DFT results

LDA run on Ca2Al7GaO14 (P1) (remark: doubtful: it includes the strain energy of another functional's geometry) finished: ΔHf = -3.19 eV atom⁻¹
PBEsol run on Lu2Ir3Ga (R-3m) finished: ΔHf = -0.83 eV atom⁻¹
PET-OMat-S (machine-learned potential) run on Sr4GeTe5 (I4/mmm) finished: ΔHf = -1.36 eV atom⁻¹
LDA run on ScLaInSn (F-43m) (remark: doubtful: it includes the strain energy of another functional's geometry) finished: ΔHf = -0.52 eV atom⁻¹
LDA run on Cs3YNb2O8 (P-3m1) (remark: doubtful: it includes the strain energy of another functional's geometry) finished: ΔHf = -2.93 eV atom⁻¹
BEEF-vdW run on antiperovskite Co3InN finished: ΔHf = 0.02 eV atom⁻¹
r2SCAN run on Ca3Ga2O6 (I4/mmm) finished: ΔHf = -2.68 eV atom⁻¹
LAK run on ferroelectric lithium niobate (R3c) finished: ΔHf = -2.78 eV atom⁻¹ [experimental value: formation enthalpy = -1342 kJ/mol (rhombohedral, powder, 298 K, oxide melt solution calorimetry with thermochemical cycle)]
LDA run on BaGa2Te4 (P4/nbm) finished: ΔHf = -0.76 eV atom⁻¹
PBEsol run on SrMg2Zn2 (I4/mmm) finished: ΔHf = -0.16 eV atom⁻¹
rVV10 run on Te4As3PSe2 (Cm) finished: ΔHf = 0.00 eV atom⁻¹
HSE06 run on Nb3CN2 (P-62m) (remark: doubtful: it includes the strain energy of another functional's geometry) finished: ΔHf = -0.96 eV atom⁻¹
HSE06 run on Li2BaTiO4 (I-42m) finished: ΔHf = -2.75 eV atom⁻¹
LDA run on Na2Li2CaP2 (R-3m) (remark: doubtful: it includes the strain energy of another functional's geometry) finished: ΔHf = -0.73 eV atom⁻¹
revTPSS run on YAg4Al (F-43m) (remark: doubtful: it includes the strain energy of another functional's geometry) finished: ΔHf = -0.17 eV atom⁻¹
AM05 run on V3Ta2WC6 (P4mm) (remark: doubtful: it includes the strain energy of another functional's geometry) finished: ΔHf = -0.39 eV atom⁻¹
AM05 run on ordered Cd0.75Hg0.25S0.5Te0.5 (P3m1) finished: ΔHf = -0.37 eV atom⁻¹
SevenNet-l3i5 (machine-learned potential) run on Zn2CoNi (C2/m) finished: ΔHf = -0.06 eV atom⁻¹
TPSS run on HfIrCoAl (F-43m) (remark: doubtful: it includes the strain energy of another functional's geometry) finished: ΔHf = -0.81 eV atom⁻¹
PBEsol+D3 run on Ag2AlAsS4 (P1) (remark: doubtful: it includes the strain energy of another functional's geometry) finished: ΔHf = -0.43 eV atom⁻¹
AM05 run on CaLuZn4 (F-43m) (remark: doubtful: it includes the strain energy of another functional's geometry) finished: ΔHf = -0.30 eV atom⁻¹
optB88-vdW run on LiGeTaO5 (C2/c) (remark: doubtful: it includes the strain energy of another functional's geometry) finished: ΔHf = -2.53 eV atom⁻¹
WC run on Ba2ZnAsP (Ima2) finished: ΔHf = -0.94 eV atom⁻¹
PBEsol run on Na4HClBr2 (P2/m) finished: ΔHf = -1.32 eV atom⁻¹